With WC, we obtain for LaLuO3 [P3m1] a ΔE<sub>f</sub> of -3.66 eV atom⁻¹.
With DFT-PBEsol, we obtain for intermetallic WRu [Fd-3m] a ΔE<sub>f</sub> of 0.14 eV atom⁻¹.
Calculations on CuMnSeTe [Cm] with MACE-MPA-0 (machine-learned potential) yield a ΔE<sub>f</sub> of -0.18 eV atom⁻¹.
Calculations on B33 CuZr with DFT-PBEsol yield a ΔE<sub>f</sub> of -0.15 eV atom⁻¹.
In experiments on CsPbI3 (Pnma), the formation enthalpy is -538.9 kJ/mol (solution calorimetry in DMSO). Calculations on CsPbI3 [Pnma] with DFT (LDA) yield a ΔE<sub>f</sub> of -1.34 eV atom⁻¹.
With DFT-PBEsol, we obtain for La<sub>2</sub>AlAs<sub>3</sub> (lanthanum aluminum arsenide) [P-6m2] a ΔE<sub>f</sub> of -0.86 eV atom⁻¹.
Calculations on CuP<sub>2</sub>VSe<sub>6</sub> [C2] with rSCAN (remark: doubtful: it includes the strain energy of another functional's geometry) yield a ΔE<sub>f</sub> of -0.35 eV atom⁻¹.
Calculations on MnPdPt<sub>2</sub>O<sub>6</sub> (manganese palladium platinum oxide) [Cmmm] with PBE+U yield a ΔE<sub>f</sub> of -1.23 eV atom⁻¹.
Calculations on In<sub>2</sub>GaScSb<sub>4</sub> (indium gallium scandium antimonide) [P3m1] with DFT-PBEsol yield a ΔE<sub>f</sub> of -0.13 eV atom⁻¹.
Calculations on RuCoSi<sub>4</sub> (ruthenium cobalt silicide) [R-3m] with DFT-PBE yield a ΔE<sub>f</sub> of -0.33 eV atom⁻¹.
Calculations on KNaMnF4 [I4mm] with DFT-PBEsol yield a ΔE<sub>f</sub> of -2.50 eV atom⁻¹.
With PET-OMat-S (machine-learned potential), we obtain for HfPtSe<sub>4</sub> (hafnium platinum selenide) [P2/m] (remark: doubtful: it includes the strain energy of another functional's geometry) a ΔE<sub>f</sub> of -0.77 eV atom⁻¹.
Calculations on BaMgHfZrO<sub>6</sub> [I-4] with DFT (LDA) (remark: doubtful: it includes the strain energy of another functional's geometry) yield a ΔE<sub>f</sub> of -3.50 eV atom⁻¹.
When InS (Pnnm) is measured, the formation enthalpy is -133.9 kJ/mol (298 K). Calculations on InS [P63mc] with DFT (LDA) yield a ΔE<sub>f</sub> of -0.41 eV atom⁻¹.
Calculations on Li2NbOsS6 [R3] with RPBE (remark: doubtful: it includes the strain energy of another functional's geometry) yield a ΔE<sub>f</sub> of -0.49 eV atom⁻¹.
Calculations on Zr<sub>3</sub>Sn<sub>3</sub>N<sub>8</sub> (zirconium tin nitride) [R3] with PET-OMAD-S (machine-learned potential) yield a ΔE<sub>f</sub> of -0.61 eV atom⁻¹.
Calculations on TiTaCu6 [Pmm2] with AM05 yield a ΔE<sub>f</sub> of -0.01 eV atom⁻¹.
With DFT-PBEsol, we obtain for Sr<sub>2</sub>PVO<sub>6</sub> [P4/mmm] a ΔE<sub>f</sub> of -2.54 eV atom⁻¹.
Calculations on NaTiV<sub>2</sub>O<sub>6</sub> (sodium titanium vanadium oxide) [Cm] with DFT-r2SCAN (remark: doubtful: it includes the strain energy of another functional's geometry) yield a ΔE<sub>f</sub> of -2.75 eV atom⁻¹.
With DFT-PBE, we obtain for intermetallic MnPd<sub>4</sub> [I4/mmm] a ΔE<sub>f</sub> of -0.12 eV atom⁻¹.
With PBE+U, we obtain for LiCdNi2F7 [Imma] a ΔE<sub>f</sub> of -2.50 eV atom⁻¹.
With DFT-r2SCAN, we obtain for In<sub>2</sub>GaSe<sub>3</sub> (indium gallium selenide) [C2/m] (remark: doubtful: it includes the strain energy of another functional's geometry) a ΔE<sub>f</sub> of -0.60 eV atom⁻¹.
Calculations on K<sub>3</sub>W<sub>2</sub>OBr<sub>10</sub> [I4/mmm] with DFT-PBE yield a ΔE<sub>f</sub> of -1.23 eV atom⁻¹.
Calculations on intermetallic ZrNbNi<sub>2</sub> [Pm] with DFT (LDA) (remark: doubtful: it includes the strain energy of another functional's geometry) yield a ΔE<sub>f</sub> of -0.30 eV atom⁻¹.